Calculations on HfSTe (P3m1) with rev-vdW-DF2 yield a volume of 26.2 Å³ per atom.
Calculations on Cs4Sn3PbI12 (I4/m) with GGA-PBE yield a volume of 49.4 Å³ per atom.
Calculations on Ga1 P2 Sc1 (P4̄m2, #115) with PET-MAD-S 1.6 (machine-learned potential) yield a volume of 23.1 Å³ per atom.
Calculations on Na2BrF (P4/mmm) with GGA-PBE yield a volume of 21.5 Å³ per atom.
Calculations on HfZr3O8 (C2/m) with SevenNet-l3i5+D3(BJ) (machine-learned potential) yield a volume of 13.0 Å³ per atom.
With DFT-LDA, we obtain for Al2 As5 Ga2 In1 (Cm, #8) a volume of 23.2 Å³ per atom.
With GGA-PBEsol, we obtain for PbSiGe2 (R3m) a volume of 26.0 Å³ per atom.
With GGA-PBEsol, we obtain for Al1 As4 Ga3 (Pm, #6) a volume of 22.8 Å³ per atom.
With RPBE, we obtain for AlIn3N4 (P3m1) a volume of 14.9 Å³ per atom.
Calculations on Mg1 O2 Zn1 (P4̄m2, #115) with GGA-PBE yield a volume of 12.2 Å³ per atom.
With PET-OMat-S (machine-learned potential), we obtain for Al3 As4 Ga2 Sb1 (R3m, #160) a volume of 24.8 Å³ per atom.
With GGA-PBE, we obtain for Ta2AsP (Imm2) a volume of 16.8 Å³ per atom.
With GGA-PBEsol, we obtain for AlB2-type chromium diboride (P6/mmm, #191) a volume of 7.4 Å³ per atom. As measured, it has a volume of 7.82 Å³/atom (diffraction).
Calculations on Ge1 O4 Si1 (Cmmm, #65) with rigid-ion Morse (force field) yield a volume of 8.9 Å³ per atom.
With GGA-PBEsol, we obtain for YLu3Hf8Zr4 (P-6m2) a volume of 23.0 Å³ per atom.
Calculations on Hf2ZrWO8 (P-4m2) with r2SCAN+D3(BJ) yield a volume of 10.7 Å³ per atom.
With GGA-PBEsol, we obtain for Si1 Sn1 (Pmma, #51) a volume of 26.7 Å³ per atom.
Calculations on Al2 B2 P3 Sb1 (P1, #1) with SevenNet-0 (machine-learned potential) yield a volume of 17.5 Å³ per atom.
With DFT-LDA, we obtain for Ni6AlSi (P4/mmm) a volume of 10.3 Å³ per atom.
With GGA-PBE, we obtain for wurtzite CdTe (P63mc) a volume of 36.3 Å³ per atom. Experiment gives CdTe (F-43m) a volume of 34.01 Å³/atom (diffraction).
Calculations on diamond-cubic Ge (Fd-3m) with GFN1-xTB (tight binding) yield a volume of 24.4 Å³ per atom. Measurements on Ge (Fd-3m) find a volume of 22.64 Å³/atom (298 K, diffraction).
Calculations on Ti4Ta2NbMoC8 (Pm) with PET-OMAD-S (machine-learned potential) yield a volume of 10.3 Å³ per atom.
With SevenNet-l3i5 (machine-learned potential), we obtain for Al2InGa2Sb5 (C2) a volume of 31.2 Å³ per atom.
With GGA-PBEsol, we obtain for BST 50/50 (R3m, #160) a volume of 12.3 Å³ per atom.
With PET-OMat-S+D3(BJ) (machine-learned potential), we obtain for Ga1 N3 Sc1 Y1 (Imm2, #44) a volume of 11.9 Å³ per atom.
With r²SCAN, we obtain for ScInAlBP4 (Cm) a volume of 18.8 Å³ per atom.
Calculations on Nb1 W6 (Fmmm, #69) with r²SCAN yield a volume of 16.2 Å³ per atom.
Calculations on CsYZnTe3 (Cmcm) with GGA-PBE yield a volume of 37.6 Å³ per atom. Experiment gives it a volume of 35.46 Å³/atom (153 K, diffraction).
With MACE-MPA-0 (machine-learned potential), we obtain for Ba2ZrPbO6 (P4/mmm) a volume of 15.9 Å³ per atom.
With PET-OMAD-S+D3(BJ) (machine-learned potential), we obtain for zinc-blende copper monochloride (F4̄3m, #216) a volume of 17.9 Å³ per atom. Experimentally, it has a volume of 19.90 Å³/atom (diffraction).
Calculations on O8 Ti1 Zr3 (I4̄2m, #121) with r²SCAN yield a volume of 11.1 Å³ per atom.
With GGA-PBEsol, we obtain for SC16 aluminium arsenide a volume of 20.9 Å³ per atom. Experimentally, AlAs (F-43m) has a volume of 22.67 Å³/atom (diffraction).